Computed values

compound; symmetry; case; method; remark; volume [Å^3/atom]; lab value
Sc2In3AlN6; #25; -; DFT-PBEsol; -; 11.5; -
Nb5C6; #193; -; DFT (LDA); -; 11.6; -
AlBAs2; #12; -; vdW-DF-C09; -; 17.8; -
InGa; R-3m; -; revPBE; -; 24.1; -
Mg3Ag4In; R-3m; +0.5% biaxial strain in the (0001) plane; DFT-r2SCAN; -; 18.5; -
ordered SrHf0.5Zr0.5O3; #38; -; MACE-MPA-0+D3(BJ) (machine-learned potential); -; 14.3; -
cubic perovskite GeTiO3; -; -; PBE+U; -; 11.8; -
chalcopyrite copper gallium telluride; #122; +1.5% uniaxial strain along [001]; DFT-PBE; -; 28.4; -
rock-salt tin telluride; -; +3% biaxial strain in the (001) plane; DFT-r2SCAN; -; 34.2; unstrained SnTe (Fm-3m): volume = 31.45 Å³/atom (diffraction)
PdAu3; #139; +1.5% uniaxial strain along [001]; DFT-PBEsol; -; 16.3; -
In2NP; P-4m2; -; DFT-r2SCAN; -; 20.3; -
AgSbSe2 (silver antimony selenide); #123; +1.5% uniaxial strain along [110]; DFT (LDA); -; 22.9; -
Ge3ZrHf2O9; #123; -; MACE-MPA-0 (machine-learned potential); -; 14.1; -
Fe; I4/mmm; -0.8% uniaxial strain along [100]; DFT-PBE; -; 10.7; unstrained Fe (Im-3m): volume = 11.76 Å³/atom (298 K, diffraction)
YGe2InTe5; P3m1; -3% biaxial strain in the (0001) plane; rev-vdW-DF2; -; 29.0; -
matlockite (PbFCl); -; -1.5% uniaxial strain along [001]; PET-OMAD-S (machine-learned potential); -; 19.8; unstrained PbFCl (P4/nmm): volume = 20.40 Å³/atom (diffraction)
Sc2MnFeSi2; #115; -; SevenNet-l3i5 (machine-learned potential); -; 16.0; -
CsCl-type TiCu; -; -; DFT-PBEsol; -; 14.0; TiCu (P4/mmm): volume = 14.08 Å³/atom (diffraction)
HgBa2Ca2Cu3O8; #123; -1.5% biaxial strain in the (100) plane; CHGNet 0.3.0 (machine-learned potential); -; 14.9; -
spinel AlV2O4; #227; started as Fd-3m; DFT-PBEsol; doubtful; 9.6; volume = 9.82 Å³/atom (diffraction)
W; Im-3m; -; LAK; -; 16.2; volume = 15.85 Å³/atom (diffraction)
ordered In0.5Al0.5N; #156; +0.5% biaxial strain in the (0001) plane; LAK; -; 13.3; -
IrCo2Ag; #156; -; PET-OMat-S (machine-learned potential); -; 13.7; -
wurtzite gallium arsenide; -; -; GFN1-xTB (tight binding); -; 24.1; GaAs (F-43m): volume = 22.59 Å³/atom (diffraction)
MnP-type CrP; Pnma; -; DFT-PBEsol; -; 11.8; volume = 12.47 Å³/atom (diffraction)
MnCoSn; #194; -; DFT-PBEsol; -; 14.0; -
ordered CdSn0.5Ge0.5O3; #146; -; DFT-PBE; -; 11.8; -
Ti5NbO10; #38; -; DFT-r2SCAN; -; 11.7; -
CdGeP2 (cadmium germanium phosphide); #160; -; PBE+D3(BJ); -; 22.8; CdGeP2 (I-42d): volume = 22.15 Å³/atom (diffraction)
BiSbTe3; #8; -; PBE+D3(BJ); -; 31.7; -
AgNO3 (silver nitrate); #167; -; DFT-PBEsol; -; 12.7; AgNO3 (Pbca): volume = 12.97 Å³/atom (diffraction)
Mn2InCrO5; #194; -; PBE+U; -; 13.1; -